DFT results

Calculations on NaYFe2O6 (space group P2_1) with r²SCAN+U yield a total magnetic moment per atom of 0.00 μB/atom. Measurements on MgIn2S4 (Fd-3m) find a volume of 21.80 Å³/atom (diffraction). With DFT (PBE), we obtain for MgIn2S4 (space group I-4) a V/N of 26.4 Å³/atom. With HSE06 hybrid DFT, we obtain for PbLuAgF6 (space group P-6) a theoretical band gap of 5.53 eV. Calculations on La2O2(CO3) (space group Ama2) with DFT (PBE) yield a V/N of 14.6 Å³/atom. As measured, NaInO2 (R-3m) has a band gap of 3.9 eV (rhombohedral delafossite, powder, diffuse reflectance spectroscopy). Calculations on NaInO2 (space group R-3m) with HSE06 hybrid DFT yield a theoretical minimum direct energy gap of 3.67 eV. Calculations on Mg2MnO3 (space group P2/c) with r²SCAN+U yield a total magnetic moment per atom of 0.00 μB/atom. Experimentally, B2O3 (P3121) has a volume of 9.05 Å³/atom (diffraction). With r2SCAN meta-GGA, we obtain for B2O3 (space group Fdd2) a V/N of 10.7 Å³/atom. With r2SCAN meta-GGA, we obtain for CaAuGe (space group P-6m2) a ΔHf of -0.76 eV per atom. With r²SCAN linear response, mean field, we obtain for CuZnO2 (space group Pmma) a mean-field Néel temperature T_N from linear-response theory of 456 K. With r2SCAN meta-GGA, we obtain for Fe4Co3Ni (space group R-3m) a total magnetic moment per atom of 2.16 μB/atom. Calculations on KNi2TeO6 (space group Ama2) with r²SCAN+rVV10 yield a ΔHf of -1.34 eV per atom. Calculations on SrP2N4 (space group Ima2) with r2SCAN meta-GGA yield a ΔHf of -1.04 eV per atom.